We ran HSE06 hybrid DFT on tetragonal SrRuO$_3$ (space group No. 140) (at 1.5 GPa) and found that its calculated band-gap energy is 0.0 eV. Measurements on SrRuO3 (phase not stated) at ambient pressure find a band gap of 0 eV (metallic, no gap).
We ran r²SCAN+rVV10 on hexagonal SiSe$_2$ (space group No. 182) and found that its calculated minimum vertical band gap is 0.932 eV.
When hexagonal SrTiB$_4$ (space group No. 191) is calculated with HSE06 hybrid DFT (remark: doubtful: it includes the strain energy of another functional's geometry), the ΔH$_f$ is -0.4 eV per atom.
When hcp Cu (+3% biaxial strain in the (0001) plane) is calculated with DFT (PBEsol), the average volume per atom is 12 Å3/atom. When unstrained Cu (Fm-3m) is measured, the volume is 11.50 Å³/atom (diffraction).
We ran DFT (PBEsol) on monoclinic Ba$_3$Ag$_3$AuIn$_2$ (space group No. 8) and found that its electronic DOS in a window of about ±0.2 eV centered on the Fermi energy is 0.664 states/eV per atom.
We ran DFT (PBEsol) on rhombohedral CdZn$_6$Se$_7$ (space group No. 160) and found that its Θ$_D$ (elastic) is 255.8 K.
When triclinic BiTe$_2$I$_4$ (space group No. 2) is calculated with HSE06+D3, the calculated minimum vertical band gap is 1.185 eV.
We ran MGGAC on hexagonal MgNi$_2$Te$_3$ (space group No. 182) (+1.6% biaxial strain in the (0001) plane) and found that its electronic DOS in a window of about ±0.4 eV centered on the Fermi energy is 0.579 states/eV per atom.
When Cs2AuBi (space group Cmcm) is calculated with evGW0@r²SCAN, the calculated band-gap energy is 1.6 eV.
When orthorhombic LuTaO$_4$ (space group No. 36) is calculated with MACE-MPA-0 (machine-learned potential), the shear modulus (VRH average) is 63.27 GPa, the Young's modulus E in the Hill approximation is 163.9 GPa, the Poisson's ratio (Hill) is 0.295, the polycrystalline longitudinal sound velocity is 5.007 km s⁻¹, the speed of sound (shear waves, polycrystal) is 2.698 km s⁻¹ and the Θ$_D$ (elastic) is 377.8 K.
We ran HSE06 hybrid DFT on Na3AlF6 (space group I4/mmm) (at 10 GPa) and found that its volume strain ε$_V$ is -15.48 %.
When rhombohedral Pd$_6$Te$_5$S (space group No. 155) is calculated with DFT (PBEsol), the lattice constant a is 7.064 Å, the c-axis length is 16.83 Å, the mass density is 8.963 g/cc and the mean NN distance is 2.687 Å.
We ran r²SCAN+SOC on trigonal Ni$_2$AgAl$_3$ (space group No. 156) and found that its calculated band-gap energy is 0.0 eV.
We ran DFT-LDA on SrCoCuZn (space group R3m) (on the lattice of SrPdCuZn) and found that its electronic DOS in a window of about ±0.2 eV centered on the Fermi energy is 0.951 states/eV per atom, its average v$_F$ is 2.478 10⁵ m/s, its spin polarization ratio near the Fermi energy is -36.13 % and its maximum atom-resolved spin moment is 0.602 μ_B.
When Al7P2AsSb4 (space group R3m) (on the lattice of Ga7P2AsSb4) is calculated with r2SCAN meta-GGA, the mean NN distance is 2.488 Å and the mean distance between the aluminum site and the 4 closest atoms is 2.551 Å.
When tetragonal MgCdY$_6$Al$_4$ (space group No. 123) is calculated with MS-PBEl, the calculated band-gap energy is 0.0 eV.